Task: estimate the MACE-MPA-0 (machine-learned potential) result for V₂Fe₃Pt₃ (Pmmm).
Answer: volume 13.4 A^3/atom

Q: What does DFT-r2SCAN give for Mo₃Co₃Ag₂ (Pmm2) (remark: doubtful)?
A: The volume is 14.4 A^3/atom.

Task: estimate the rVV10 result for C₁₈H₈N₄O₂ (C2/m) (+1% uniaxial strain along [100]).
Answer: volume 9.6 A^3/atom
Measurements on unstrained C18H8N4O2 (C2/m) find a volume of 10.04 Å³/atom (296 K, diffraction).

Q: What does DFT-PBEsol give for MgMnF₆ (Fm3̄m) (spins up-up-down-down)?
A: The magnetic moment per atom is 0.00 μB/atom.